formula & symmetry & case & functional & remark & calculated band gap [eV] & experimental value \\
\hline
CuNbRu & I4mm & (110) slab, film 6.8 angstroms in thickness & HSE06 & - & 0.00 & - \\
F$_{6}$FeY & Fm-3m & - & HSE06 & - & 5.35 & - \\
CuPd$_{2}$Pt & Cmcm & (001) slab, film 7.6 angstroms in thickness & PBEsol & - & 0.00 & - \\
ordered In$_{0.5}$Al$_{0.5}$Se & Pmn2$_{1}$ & - & AM05 & - & 1.27 & - \\
6H-I$_{2}$Pb & P3m1 & two-dimensional structure, 2-layer & rev-vdW-DF2 & - & 2.38 & I2Pb (R-3m): band gap = 2.98 eV (film, 1 layer, scanning tunnelling spectroscopy) \\
BRbS$_{2}$ & R-3c & (10-11) slab, film 11.2 angstroms in thickness & MS1 & - & 2.92 & - \\
Co$_{4}$Cu$_{2}$Ni & R3m & (11-20) slab, film 4.9 angstroms in thickness & PBEsol & - & 0.00 & - \\
Ga2Al3O8 & C2/m & (100) surface, 9.0 Å film & PBEsol & - & 0.00 & - \\
Al$_{3}$Co$_{3}$Hf$_{2}$Ru$_{3}$Zr & Imm2 & - & vdW-DF3-opt1 & - & 0.00 & - \\
CuIrPdTi & F-43m & (110) slab, film 8.5 angstroms in thickness & r²SCAN & - & 0.00 & - \\
Cu$_{2}$Sc$_{2}$Sn & P4/mbm & (100) slab, film 10.6 angstroms in thickness & HSE06 & - & 0.00 & - \\
WS2O & P4/mmm & - & SOGGA & - & 0.00 & - \\
InLi$_{2}$Ni & F-43m & - & WC & - & 0.00 & - \\
CoRuSc$_{4}$ & I422 & (100) slab, film 15.6 angstroms in thickness & PBEsol & - & 0.00 & - \\
IrBiSe & P213 & - & r²SCAN & - & 0.77 & - \\
Rb3HCl2 & - & (11-20) film, about 9 Å thick ({110} on the underlying cubic axes), with Tl for the outermost Rb & HSEsol & - & 3.66 & - \\
Ir$_{8}$Nb & I4/mmm & (100) slab, film 8.2 angstroms in thickness & HSE06 & - & 0.00 & - \\
Al$_{2}$Ga$_{3}$InN$_{6}$ & P31m & (10-10) slab, film 14.5 angstroms in thickness & PBEsol & - & 1.87 & - \\
CaScZnGa & F-43m & - & HSE06 & - & 0.00 & - \\
Ir$_{8}$Pd & I4/mmm & (110) slab, film 11.5 angstroms in thickness & MS1 & - & 0.00 & - \\
Cs2PbCl2Br2 & I4/mmm & - & HISS+SOC & - & 2.65 & - \\
CaNi2Ga2 & I4/mmm & (100) surface, 8.1 Å film & PBEsol & - & 0.00 & - \\
CrIrNi & - & film, in (010) orientation,, ca. 8 Å thick, in the ordered crystal's own setting, outermost Cr sites occupied by V & HSE06 & - & 0.00 & - \\
AgCoF$_{4}$ & Cmmm & (010) slab, film 3.6 angstroms in thickness & r²SCAN+rVV10 & not the ground state & 0.70 & - \\
Ir2Cu3 & R-3m & - & HSE06 & - & 0.00 & - \\
C$_{2}$OSc$_{8}$ & C2/m & (110) slab, film 11.2 angstroms in thickness & HSE06 & - & 0.00 & - \\
HfZr5GaSb2 & Amm2 & - & HISS & - & 0.00 & - \\
LaO$_{6}$OsRb$_{2}$ & Fm-3m & - & HSE06 & - & 0.00 & - \\
LuO$_{2}$Rb & P6$_{3}$/mmc & - & BEEF-vdW & - & 3.81 & - \\
I$_{6}$PdRb$_{2}$ & I4/m & (101) slab, film 19.0 angstroms in thickness & LDA & - & 0.22 & - \\
Al$_{2}$CuPt$_{3}$Ru & I4mm & - & HSE06 & - & 0.00 & - \\
PtPd8Zn2 & C2/m & - & PBEsol & - & 0.00 & - \\